Pd4P (I41/a) by DFT-r2SCAN -> calculated bandgap energy 0.0 eV
RbKNa₂Se₂ (P4mm) by B1WC -> calculated bandgap energy 2.9 eV
SrMg2InGe (I4mm), (100) surface, 6.8 Å film by HSEsol -> calculated bandgap energy 0.0 eV
Hf₄CuZn₃(110) slab (P4/mmm), thickness t = 9.1 Å by DFT-HSE06 -> calculated bandgap energy 0.0 eV
In₄Al₂AsSb₅ (C2) by r2SCANh -> calculated bandgap energy 1.0 eV
AuCu3-type UPb₃(111) slab (Pm3̄m), thickness t = 10.9 Å by optPBE-vdW (remark: not the ground state; doubtful: the cell isn't fully relaxed) -> calculated bandgap energy 0.0 eV; vs observed: bulk UPb3 (Pm-3m): band gap = 0 eV (a metal, no gap)
KNaLiRhH₆ (F4̄3m) by DFT-HSE06 -> calculated bandgap energy 4.2 eV
CsCaSbCl6 (P312), (11-20) surface, 3.5 Å film by DFT-PBEsol -> calculated bandgap energy 2.6 eV
CoNiCu₃ (R3m) by HISS -> calculated bandgap energy 0.0 eV
Ga₃AlAs₄(112̄0) slab (P3m1), thickness t = 10.0 Å by PBE0@PBE -> calculated bandgap energy 2.6 eV; vs observed: Ga0.75Al0.25As (alloy, F-43m): band gap = 1.81 eV (film, 300 K, direct, reflectivity)
GdRuO4 (P21/c) by MS-B86bl (remark: not the ground state) -> calculated bandgap energy 0.0 eV
Ta₂WMn(110) slab (P4/mmm), thickness t = 8.8 Å by DFT-PBEsol -> calculated bandgap energy 0.0 eV
Ni₂AuCu(100) slab (I4̄m2), thickness t = 3.7 Å by DFT-HSE06 -> calculated bandgap energy 0.0 eV
Y₂GaTe(101̄0) slab (R3̄m), thickness t = 9.3 Å by DFT-HSE06 -> calculated bandgap energy 0.0 eV
FePtNi (C2), (001) surface, 10.6 Å film by DFT-HSE06 -> calculated bandgap energy 0.0 eV
IrAsTe(010) slab (Pca2₁), thickness t = 18.5 Å by r2SCAN+D3(BJ) -> calculated bandgap energy 0.7 eV